Calculations on Ir2ZnGe (P4/mmm) with SevenNet-0 (machine-learned potential) (remark: without LO-TO splitting) yield a highest-frequency Γ mode without LO–TO splitting of 210 1/cm.
Calculations on ordered CoGa<sub>0.25</sub>Al<sub>0.75</sub> (Pmmm) with PET-OMat-S (machine-learned potential) yield a Hill-averaged shear modulus G<sub>H</sub> of 89.36 GPa, a Hill-averaged Young's modulus of 229.0 GPa, a Poisson's ratio (Hill) of 0.281, a longitudinal wave velocity of the polycrystalline aggregate of 6.540 km/s, a transverse elastic wave velocity in the polycrystal of 3.607 km/s and a Debye temperature derived from elastic moduli of 527.5 K.
Calculations on SrAgAs (P63/mmc) with r2SCAN yield a Hill-averaged shear modulus G<sub>H</sub> of 35.08 GPa, a Hill-averaged Young's modulus of 86.90 GPa, a stiffness matrix element C11 of 130.8 GPa, a stiffness matrix element C12 of 47.25 GPa, a stiffness matrix element C13 of 25.00 GPa and a stiffness matrix element C33 of 71.89 GPa.
Calculations on AlCuTa<sub>2</sub> (I4/mmm) with LDA yield a lowest zone-centre optic mode frequency (negative when imaginary) of 117.3 1/cm.
Calculations on LaTaO4 (Cmc21) with PBEsol (remark: without LO-TO splitting) yield a highest-frequency Γ mode without LO–TO splitting of 817 1/cm. In experiments on LaTaO4 (P21/c), the highest zone-centre phonon is 832 cm⁻¹ (polycrystal, 97.5% dense, infrared reflectivity fit).
With PBEsol+SOC, we obtain for PtRh<sub>2</sub>Co (I-4m2) a DOS within ~0.2 eV of E<sub>F</sub> of 1.438 states/eV per atom, a largest local magnetic moment (spin contribution) of 1.811 Bohr magnetons and a maximum absolute m<sub>orb</sub> over all atomic sites of 0.100 Bohr magnetons.
With r2SCAN, we obtain for ordered Hg<sub>0.25</sub>Mg<sub>0.75</sub>Te (Amm2) ([001] axis strained uniaxially by -2%) an E<sub>strained</sub> − E<sub>unstrained</sub> of 0.920 meV atom⁻¹ and a uniaxial stress (tension positive) of -0.416 GPa.
With r2SCAN, we obtain for AlCu<sub>2</sub>Sr (R-3m) a lowest zone-centre optic mode frequency (negative when imaginary) of 74.59 1/cm.